- rock-salt SnSe [Fm-3m]: PBEsol+SOC calculated minimum direct energy gap 0.201 eV [experiment: SnSe (orthorhombic (GeS-type, Pnma)): smallest direct gap = 1.07 eV (single crystal, 20 K, photoreflectance)]
- Sc6GaN7 (scandium gallium nitride) [I4/mmm], phosphorus atom occupying a nitrogen lattice site (site 3 of 4), 7.14% P substitution: HSE (remark: doubtful: the run may have ended in a false, metastable or unconverged electronic or spin state) calculated maximum bandgap in the neighbourhood of the Fermi energy 0.390 eV, calculated energy of the lowest unoccupied state relative to the highest occupied state 0.390 eV
- VNbMo2O10 (vanadium niobium molybdenum oxide) [P4mm], neutral interstitial niobium, pure-element reservoirs, 28-atom supercell: r²SCAN formation energy E_f -0.7 eV
- ordered W0.25Mo0.75Se1.75Te0.25 [Pm], neutral missing molybdenum atom (next to 6 Se), 24-site supercell: r2SCAN+D3(BJ) (remark: doubtful) net magnetic moment of the simulation cell (spin only) 0.444 μB, largest atomic spin magnetic moment 0.116 μB
- GeTiTe3 [R-3], sheet, 1 layer: r2SCAN+D3(BJ) calculated band gap Eg 0.0 eV
- Cl4KORu [C2/m]: HSE06+D3(BJ) largest atomic spin magnetic moment 0.729 μB
- CoNi2Sn4 [C2/m], (110) surface, 11.3 Å film: HSE (remark: doubtful: it includes the strain energy of another functional's geometry) specific surface energy 1.3 J/m^2
- MgO3Si ilmenite, antimony atom occupying a magnesium lattice site, 1-in-14 replacement: optB86b-vdW net magnetic moment of the simulation cell (spin only) 0.998 μB, largest atomic spin magnetic moment 0.371 μB
- Hf2S (hafnium sulfide) [P-3m1]: GGA-PBEsol V/N 19 Å³ per atom
- Zr4GaC2 (zirconium gallium carbide) [Cmcm], neutral zirconium-on-gallium antisite, 42-site supercell: GGA-PBEsol mean density of states in a window of roughly ±0.4 eV centred on EF 0.518 states/eV per atom
- Nb2TiC3 (niobium titanium carbide) [C2/m], (010) surface, thickness t = 4.7 Å: r²SCAN calculated band gap Eg 0.0 eV
- B6C [R-3m]: SCAN+rVV10 mean density of states in a window of roughly ±0.4 eV centred on EF 0.154 states/eV per atom